Within r²SCAN, cubic LiMgPdSi [F$\bar{4}$3m] is found to have a net moment of 0.00 μB per atom.
CaIn2SnO6 [R3] was studied in a calculation of effective masses (r2SCAN on HSE06's structure, without spin-orbit coupling), where its mean hole mass equals 3.66 mₑ, its density-of-states mass of the electrons equals 0.26 mₑ, its electron mass in the lightest direction equals 0.27 mₑ, its electron mass in the heaviest direction equals 0.28 mₑ, its electrons' distance to the next band at their edge equals 4.05 eV and its density-of-states mass of the holes equals 6.59 mₑ.
Within r²SCAN, monoclinic NaBe$_2$(BO$_3$)F$_2$ [P2$_1$] is found to have a calculated band gap of 6.90 eV.
Within HSE, triclinic Li$_3$Pd$_2$Br$_7$ [P$\bar{1}$] is found to have a calculated least direct gap of 1.70 eV.
rhombohedral CaAg$_4$Sb$_2$ [R$\bar{3}$m] was studied in r²SCAN, where its net moment equals 0.00 μB per atom.
orthorhombic TlF [Pbcm] was studied in optB86b-vdW, where its density equals 8.63 g/cm³ and its energy above competing phases equals -212 meV/atom. Measurements on TlF (Pbcm) find a density of 8.36 g/cm³ (orthorhombic).
Within at 0 K, r2SCAN, monoclinic KAlWO$_5$ [Cc] is found to have a largest clamped Pockels coefficient r of 22.75 pm/V, a largest clamped n³r of 175.6 pm/V and a clamped n³r over the permittivity along the field in the best direction of 12.10 pm/V.
Within HSE, cubic Cs$_2$LiAlF$_6$ [Fm$\bar{3}$m] is found to have a calculated band gap of 9.30 eV.
Within r2SCAN+rVV10, monoclinic ordered Cs$_{0.75}$Rb$_{0.25}$O [C2] is found to have a change of the mean refractive index with pressure of 12.49 10⁻³ per GPa, a largest stress-optic coefficient of 19.8 per TPa, a largest acousto-optic figure of merit for longitudinal sound of 8.93 10⁻¹⁵ s³/kg and a largest Brillouin figure n⁷p²/ρv of 105.1 10⁻⁹ m² s/kg.
Within linear response in PBEsol, moncheite (PtTe$_2$) is found to have an electron-phonon coupling λ of 0.33.
cubic HgCr$_2$O$_4$ [Fd$\bar{3}$m] was studied in r2SCAN+U, where its density equals 7.44 g/cm³ and its energy above competing phases equals 9 meV/atom. When it is measured, the density is 7540 kg/m³ (cubic F).
CaCu4In [F-43m] was studied in r²SCAN, where its net moment equals 0.00 μB per atom.
Within r²SCAN, MgAlS4 [P-1] is found to have a density of 2.76 g/cm³ and a cohesive energy of 3.80 eV/atom.
cotunnite-type PbBr$_2$ [Pnma] was studied in HSE, where its calculated band gap equals 4.05 eV. As measured, PbBr2 (Pnma) has a band gap of 4.1 eV (8 K, two-photon excitation spectroscopy).
Within HSE, rhombohedral K$_3$Au$_3$P$_2$ [R$\bar{3}$m] is found to have a calculated band gap of 1.71 eV.
hexagonal Zr$_3$Re$_3$Si$_2$P [P$\bar{6}$2m] was studied in r²SCAN, where its volume equals 15.8 Å³ per atom.